Simulation summary

PBEsol+D3(BJ) predicts that GaPSiS in P3m1 (remark: doubtful: the gap is so narrow that the bands may be inverted) has a CBM effective mass of 0.36 m₀.
r²SCAN predicts that copper zinc silicon sulfide in Pmn2_1 (+2.25% uniaxial strain along [001]) has an atomic volume of 18.1 Å³/atom. In the lab, unstrained Cu2ZnSiS4 (Pmn21) shows a volume of 18.26 Å³/atom (296 K, diffraction).
GGA-PBEsol gives HfNbSi2C4 in P3m1 an atomic volume of 12.5 Å³/atom.
HSE predicts that V5Cr3 in R32 has an atomic volume of 12.5 Å³/atom.
HSE predicts that Fe2AsPTe2 in P-1 has a formation energy of -0.03 eV/atom.
GGA-PBEsol gives MgZnTe2 in I-42d (-0.5% biaxial strain in the (110) plane) a strain energy Es of 0.330 meV/atom and a mean biaxial stress (tension positive) of -0.345 GPa.
DFT-LDA gives AgAl3Bi2Te2 in P-4m2 (remark: doubtful: it includes the strain energy of another functional's geometry) a formation energy of -0.07 eV/atom.
GGA-PBEsol gives Al2InP3 in P6_322 (-2.4% biaxial strain in the (10-10) plane) a lowest q = 0 optical phonon frequency ν_opt (minus sign if imaginary) of 40.13 1/cm.
PBEsol+DMFT gives Ti2AlSiGe in Imm2 a largest screened d-shell local moment in the paramagnetic phase of 0.111 Bohr magnetons, a largest instantaneous d-shell moment m_inst of 1.654 Bohr magnetons and a quasi-particle mass in units of the bare band mass of 1.161.
r²SCAN predicts that CdWN2 in P6_3mc has a lowest q = 0 optical phonon frequency ν_opt (minus sign if imaginary) of 32.47 1/cm.
GGA-PBEsol predicts that TiMo in Cmm2 has an electronic DOS in a window of about ±0.2 eV centered on the Fermi energy of 1.293 states/eV per atom, a directionally averaged bare plasma frequency of 4.936 eV and a directionally averaged resistivity–mean free path product of 7.960 10⁻¹⁶ Ω m².
HSE gives FeGa2 in Fddd an atomic volume of 12.7 Å³/atom.